Sc6GaAlN8 in P3m1 by PBEsol → calculated energy band gap 0.80 eV
monoclinic ordered Cd0.25Zn0.75O in Pm, #6, -1% uniaxial strain along [010] by PBEsol → calculated energy band gap 0.23 eV; vs observed: Cd0.25Zn0.75O (alloy, P63mc): band gap = 2.46 eV (film, near-band-edge luminescence)
tetragonal Bi1 Nb1 O6 Pb2 in P4/mmm, #123 by SCAN → calculated energy band gap 0.00 eV
orthorhombic O6 Pb2 Ti1 Zr1 in Amm2, #38 by RPBE → calculated energy band gap 2.30 eV
AuGaAl in F-43m, +1.5% biaxial strain in the (001) plane by WC → calculated energy band gap 0.00 eV
monoclinic Mo1 Nb1 S5 Te3 W2 in Pm, #6 by r2SCAN → calculated energy band gap 0.00 eV
trigonal ordered MoSe0.5Te1.5 in P3m1, #156 by GW (G₀W₀@PBE) (remark: doubtful) → calculated energy band gap 0.87 eV
trigonal Al1 As3 Ga2 in P3m1, #156, on the lattice of Ga2AlP3 by HSE06 → calculated energy band gap 1.84 eV
trigonal C1 Ge1 in P3m1, #156 by GFN1-xTB (tight binding) → calculated energy band gap 3.01 eV
trigonal Cd1 Pb1 Se2 in P3m1, #156 by HSE06@PBE → calculated energy band gap 1.33 eV
rutile TiO2 in P42/mnm, #136, +1% uniaxial strain along [100] by GW (G₀W₀@PBEsol) (remark: doubtful: the step to a band edge, which was taken from another method's bands, may not hold here) → calculated energy band gap 3.24 eV; vs observed: unstrained TiO2 (rutile, P42/mnm): band gap = 3.0 eV (direct)
hexagonal Cl6 La1 Y1 in P-6, #174 by HSE03 → calculated energy band gap 5.29 eV
monoclinic Mg1 Pb1 S1 Se1 in Pm, #6, at 2 GPa by LDA → calculated energy band gap 0.00 eV
trigonal ordered Ge0.9375Si0.0625 in P3m1, #156, +2.4% biaxial strain in the (0001) plane by RPBE → calculated energy band gap 0.00 eV
marcasite-type RuAs2, at 8 GPa by HSEsol → calculated energy band gap 1.09 eV; vs observed: RuAs2 (Pnnm) at ambient pressure: band gap = 0.69 eV (powder, temperature-dependent resistivity)
rhombohedral C5 Hf3 Nb2 in R-3m, #166 by r2SCAN → calculated energy band gap 0.00 eV